Calculated properties

Ag2SiS3 (P21/c) | r2SCAN+rVV10 | theoretical density: 4.49 g cm⁻³ | energy relative to the most stable decomposition products: 7 meV atom⁻¹ | crystal binding energy relative to isolated atoms: 3.85 eV/atom [experiment: density 4.3988 g/cm³ (monoclinic, calculated from X-ray cell)]
ThHf2N4 (Cmcm) | hybrid DFT (HSE06) | net spin moment: 0.00 μ_B/atom
NaGa4 (I4/mmm) | r2SCAN, with independent particles | film k at 193 nm: 2.17 | real part of the film's complex refractive index at 193 nm: 0.39
Mo4FeB3(001) slab (I4/mcm) | DFT (r2SCAN) | specific surface energy: 3.20 J m⁻²
thortveitite-type Cd2As2O7 (C2/m) | hybrid DFT (HSE06) | calculated band-gap energy: 3.69 eV
ordered As2Te1.5Se1.5(10-14) slab (R3m) | r2SCAN+D4 | specific surface energy: 0.32 J m⁻²
LaZn2Al2 (I4/mmm) | DFT (r2SCAN) | theoretical density: 5.46 g cm⁻³ | energy relative to the most stable decomposition products: -35 meV atom⁻¹ | crystal binding energy relative to isolated atoms: 3.32 eV/atom | N(EF): 0.30 per eV per atom
Ni5Zn2Sn (I4/mmm) | DFT (r2SCAN) | modulus of elasticity in shear: 71 GPa | elastic modulus (E): 189 GPa
Sr2CoScAsO3 (P4/nmm) | DFT (r2SCAN) | theoretical density: 5.27 g cm⁻³ | energy relative to the most stable decomposition products: -21 meV atom⁻¹ | crystal binding energy relative to isolated atoms: 5.52 eV/atom | N(EF): 0.13 per eV per atom
Y2BC2 (I4/mmm) | DFT (PBEsol) | bulk modulus: 123 GPa
Nd2Co2Al (Immm) | DFT (PBEsol) | theoretical density: 7.56 g cm⁻³ | N(EF): 0.83 per eV per atom
MnBO3 (C2/c) | r2SCAN+U | net spin moment: 0.80 μ_B/atom
Na4IrO4 (I4/m) | Boltzmann equation in r2SCAN (remark: without scattering by spins) | lattice thermal conductivity anisotropy κ_max/κ_min at 300 K (r2SCAN): 1.16 | r2SCAN phonon thermal conductivity κph in the direction of poorest heat conduction at 300 K: 4.16 W m-1 K-1 | BTE-calculated mean phonon thermal conductivity κph at 300 K using the r²SCAN functional: 4.60 W m-1 K-1
LiSc3Cu8 (R3m) | phonons alone in r2SCAN, at 300 K | r2SCAN electron mean free path at 300 K, including any spin-orbit correction: 5.3 nm | ρph(300 K) from r2SCAN with any SOC correction: 27.29 micro-ohm cm
Ba2ZnS3 (Pnma) | evGW0 | calculated band-gap energy: 3.68 eV [experiment: band gap 3.18 eV (powder, optical absorption spectrum)]
CdZn2Te3 (Imm2) | HSEsol | formation energy from the elements: -0.56 eV/atom